Mg3HfTi2Ag6 (space group Cmmm) (+2% uniaxial strain along [100], other dimensions held) was studied in r²SCAN, where its density of states within about 0.4 eV of the Fermi level equals 0.575 states/eV per atom, its spin polarisation near the Fermi level equals 18.35 %, its largest spin moment on one atom equals 1.124 μB, its energy relative to the unstrained cell equals 2.755 meV/atom and its uniaxial stress, positive in tension equals 2.434 GPa.
Within PBEsol, a two-dimensional structure of AmOBr (strained +2.25% along both in-plane axes) (remark: without LO-TO splitting) is found to have a highest zone-center phonon frequency of 447 cm-1.
La6GdSe8 (space group Fm-3m) (under biaxial strain of -1.2% in the (001) plane) was studied in HSE06, where its density of states within about 0.4 eV of the Fermi level equals 0.390 states/eV per atom, its largest spin moment on one atom equals 7.115 μB, its energy relative to the unstrained cell equals 4.515 meV/atom and its mean in-plane stress, positive in tension equals -2.117 GPa.
ThTeF2 (space group Pmmn) was studied in r²SCAN, where its onset of strong absorption (10 per μm) equals 1.997 eV, its reflectance at 589 nm equals 28.70 %, its refractive index at 589 nm equals 3.183, its extinction coefficient at 589 nm equals 0.600, its refractive index at 193 nm equals 1.681 and its extinction coefficient at 193 nm equals 1.754.
V4MnRu (space group P4/mmm) was studied in r²SCAN, where its volume equals 12.7 Å³/atom.
As measured, KO3Cl (P21/m) has a highest zone-centre phonon of 982 cm⁻¹ (Raman). monoclinic KO3Cl (space group P21/m) was studied in PBEsol (remark: without LO-TO splitting), where its highest zone-center phonon frequency equals 936 cm-1.
Within PBEsol, MnFe3 (space group P63/mmc) (remark: doubtful) is found to have a net magnetic moment of 0.12 μB/atom.
Within PBEsol, SnZrO3 (space group P4mm) (uniaxial strain ∥ [110]: +0.5%) is found to have a volume of 14.2 Å³/atom.
Within PBEsol, Zr2Si (space group P-62m) is found to have a density of states within about 0.2 eV of the Fermi level of 0.787 states/eV per atom and an energy relative to the P4/nmm structure of -48.40 meV/atom.
Co2CuPtPd2Si6 (space group Pm) was studied in MACE-MPA-0 (machine-learned potential), where its shear modulus (Hill average) equals 34.16 GPa, its Young's modulus (Hill average) equals 92.86 GPa, its Poisson's ratio (Hill average) equals 0.359, its longitudinal speed of sound in a polycrystal equals 4.622 km/s, its transverse speed of sound in a polycrystal equals 2.166 km/s and its elastic Debye temperature equals 298.3 K.
Nb4V2Mo3 (space group P-3m1) (under biaxial strain of +1% in the (0001) plane) was studied in r2SCAN+rVV10, where its density of states within about 0.2 eV of the Fermi level equals 1.009 states/eV per atom.
RuPtCuAl (space group F-43m) was studied in HSE06 (remark: doubtful), where its spin polarisation near the Fermi level equals -47.74 % and its largest spin moment on one atom equals 1.602 μB.
Within r²SCAN, NiAu (space group R-3m) (fixed PdAu cell) (remark: doubtful) is found to have a density of states within about 0.2 eV of the Fermi level of 1.246 states/eV per atom and a mean Fermi velocity of 3.121 10⁵ m/s.
Within PBEsol, LiFeO2 (space group I41/amd) (ferromagnetic alignment) (remark: doubtful) is found to have a net magnetic moment of 0.68 μB/atom.
Within PBEsol, Hf2TiVO8 (space group C2/m) is found to have a volume of 11.2 Å³/atom.
Within PET-OMAD-S (machine-learned potential), V4PbSiN2 (space group P2/m) is found to have a bulk modulus of 168 GPa.